At the r2SCAN+U level, Ba2BiCu4O8 (Cmmm, no. 65) shows a largest spin moment within a sphere of 0.60 μB.

According to r²SCAN, AgCrTiS4 (P2) has a largest spin moment within a sphere of 2.70 μB.

At the r²SCAN level, WFe4Ge (Imma) shows a largest spin moment within a sphere of 2.61 μB and a best other order less best altermagnet of -140 meV per magnetic atom.

At the r²SCAN level, Y2CoAu (P4/mmm, no. 123) shows a largest spin moment within a sphere of 1.57 μB.

According to r²SCAN, Gd3(BO3)S3 (P-1, no. 2) has a largest spin moment within a sphere of 6.92 μB.

At the r2SCAN+rVV10 level, Cs2LaGdS4 (P-3m1, no. 164) shows a largest spin moment within a sphere of 6.98 μB.

According to r2SCAN+rVV10, RbOsBr6 (R-3m, no. 166) has a largest spin moment within a sphere of 1.66 μB.

Measurements on LiLa2RuO6 (P21/c) find an ordered moment of 2.2 μB (for Ru, give or take 0.2, by neutron diffraction). According to r²SCAN, double perovskite LiLa2RuO6 has a largest spin moment within a sphere of 1.55 μB and a best other order less best altermagnet of -2.1 meV per magnetic atom.

According to r²SCAN, GdCr4Al8 (I4/mmm) has a largest spin moment within a sphere of 7.13 μB.

According to r2SCAN+rVV10, SrGdAuTe3 (Cmcm, no. 63) has a largest spin moment within a sphere of 7.02 μB, a mean spin splitting in the top 1 eV of filled states of 0.012 eV, a mean spin splitting in the bottom 1 eV of empty states of 0.006 eV and a best other order less best altermagnet of -0.1 meV per magnetic atom.

According to r²SCAN, Sc4Mg5Co2 (P2/m) has a largest spin moment within a sphere of 1.02 μB.

According to r2SCAN+rVV10, KGdMnSe3 (Cmcm, no. 63) has a largest spin moment within a sphere of 6.99 μB and a best other order less best altermagnet of -14 meV per magnetic atom.